First-principles data

Task: estimate the DFT-LDA result for monoclinic NbWO4 [Cm].
Answer: computed bandgap energy 0.00 eV

Q: What does DFT (PBE) give for the (110) surface of zinc-blende InP [F-43m] (4.2 Å film)?
A: The computed bandgap energy is 1.75 eV.
Measurements on bulk InP (sphalerite, F-43m) find a band gap of 1.35 eV (at Γ).

Task: estimate the HSE06@PBE result for a sheet of alpha-GeSe [Pnma] (2 layers).
Answer: computed bandgap energy 1.50 eV
Experimentally, GeSe (Pnma) has a band gap of 1.26 eV (nanostructure, 4 layers, diffuse reflectance).

Task: estimate the DFT (PBE) result for a (11-20)-oriented hcp elemental thallium surface (8.6 Å film).
Answer: computed bandgap energy 0.00 eV
In experiments on bulk Tl (P63/mmc), the band gap is 0 eV (a metal, no gap).

Task: estimate the DFT (PBEsol) result for a (11-20)-oriented rhombohedral ZrSiC2 surface [R3m] (8.2 Å film).
Answer: computed bandgap energy 0.74 eV

Task: estimate the DFT-LDA result for a (010)-oriented orthorhombic Fe5Ni surface [Cmmm] (18.1 Å film).
Answer: computed bandgap energy 0.00 eV

Task: estimate the HSE06@PBE result for a sheet of ReSSe [P-1] (2 layers).
Answer: computed bandgap energy 1.81 eV
Experiment gives bulk ReSSe (alloy, P-1) an optical gap of 1.39 eV (exciton peak in optical absorption).

Task: estimate the HSE06+D3(BJ) result for a (11-20)-oriented rhombohedral CdHgSSe surface [R3m] (8.6 Å film).
Answer: computed bandgap energy 1.89 eV

Q: What does DFT-LDA give for an isolated sheet of rhombohedral MnGa2S4 (manganese gallium sulfide) [R3m] (1 layer)?
A: The computed bandgap energy is 0.00 eV.
Experiment gives bulk MnGa2S4 (I-4) a band gap of 3.47 eV (single crystal, in the basal plane, spectroscopic ellipsometry).

Task: estimate the DFT (PBEsol) result for a (0001)-oriented hexagonal FeRu3 surface [P63/mmc] (8.3 Å film) (remark: doubtful).
Answer: computed bandgap energy 0.00 eV

Q: What does HSE06 hybrid DFT give for an isolated sheet of BP (boron monophosphide)?
A: The computed bandgap energy is 1.37 eV.

Q: What does revPBE give for trigonal BeGa2Ti3 [P-3m1]?
A: The computed bandgap energy is 0.00 eV.

Task: estimate the DFT (PBE) result for a (101) film of BaZn2As2 (about 8 Å thick (on the ordered crystal's own axes), with P for the outermost As).
Answer: computed bandgap energy 0.71 eV

Task: estimate the DFT (PBE) result for a (0001)-oriented rhombohedral TaMo4 surface [R-3m] (13.7 Å film).
Answer: computed bandgap energy 0.00 eV

Task: estimate the HSE06@PBE result for a sheet of 1T-PtS2 [P-3m1] (3 layers).
Answer: computed bandgap energy 1.15 eV
In the lab, PtS2 (P-3m1) shows an optical gap of 1.6 eV (nanostructure, 1 layer).

Q: What does DFT (PBE) give for an isolated sheet of 1T-hafnium(IV) selenide (2 layers)?
A: The computed bandgap energy is 0.48 eV.
Experiment gives bulk HfSe2 (P-3m1) a band gap of 1.1 eV.

Q: What does PBE0@PBE give for 2H-WSSe [P63mc]?
A: The computed bandgap energy is 1.87 eV.
As measured, WSSe (P3m1) has an optical gap of 1.9 eV (film, 1 layer, 0 K, photoluminescence).

Task: estimate the HSE06@PBE result for the (100) surface of ZrO2 [Pca21] (10.6 Å film).
Answer: computed bandgap energy 5.63 eV
Experiment gives bulk ZrO2 (P21/c) a band gap of 5.5 eV.

Q: What does DFT-LDA give for a slab model of the (10-10) surface of Mg2PtSi (about 7 Å thick (on the ordered crystal's own axes), with In for the outermost Mg)?
A: The computed bandgap energy is 0.00 eV.

Q: What does TPSS give for a (001)-oriented monoclinic PtPdSe2S2 surface [P21/c] (5.6 Å film)?
A: The computed bandgap energy is 0.90 eV.

Task: estimate the DFT-LDA result for a (110) film of InSb (about 11 Å thick, with P for the outermost Sb).
Answer: computed bandgap energy 0.32 eV

Q: What does HSE06@PBE give for GaAs (gallium monoarsenide)?
A: The computed bandgap energy is 0.86 eV.
Measurements on it find a band gap of 1.43 eV (zincblende).

Q: What does HSE06 hybrid DFT give for tetragonal CuAlTe2 (copper aluminium ditelluride) [I-42d]?
A: The computed bandgap energy is 1.93 eV.
In the lab, CuAlTe2 (I-42d) shows a band gap of 2.06 eV (approximate).

Q: What does PW91 give for the (111) facet of Cu (copper) (6.2 Å film)?
A: The computed bandgap energy is 0.00 eV.
As measured, bulk Cu (Fm-3m) has a band gap of 0 eV (a metal, no gap).

Task: estimate the DFT (PBEsol) result for rhombohedral GaAlSbAs [R3m].
Answer: computed bandgap energy 0.38 eV

Task: estimate the HSE06 hybrid DFT result for an isolated sheet of BN (boron nitride).
Answer: computed bandgap energy 5.64 eV

Task: estimate the optB88-vdW result for the (110) surface of fcc Ir [Fm-3m] (16.3 Å film).
Answer: computed bandgap energy 0.00 eV
As measured, bulk Ir (fcc, Fm-3m) has a band gap of 0 eV (a metal, no gap).

Task: estimate the DFT-LDA result for a (10-10)-oriented hexagonal Ge3C surface [P63mc] (15.6 Å film).
Answer: computed bandgap energy 0.00 eV

Task: estimate the optB88-vdW result for a (010)-oriented orthorhombic GeSiO4 surface [Cmmm] (12.3 Å film).
Answer: computed bandgap energy 2.20 eV

Task: estimate the vdW-DF-cx result for an isolated sheet of monoclinic TaWS4 [Cm] (1 layer) (remark: doubtful: the gap is so narrow that the bands may be crossed or inverted).
Answer: computed bandgap energy 0.13 eV

Q: What does rev-vdW-DF2 give for WO2 [P63/mmc]?
A: The computed bandgap energy is 1.06 eV.

Task: estimate the HSE06 hybrid DFT result for an isolated sheet of orthorhombic MgCl2 (anhydrous magnesium chloride) [Pmma] (2 layers).
Answer: computed bandgap energy 5.93 eV
Experiment gives bulk MgCl2 (R-3m) a band gap of 7.5 eV (estimated from Cl K X-ray emission and absorption spectra).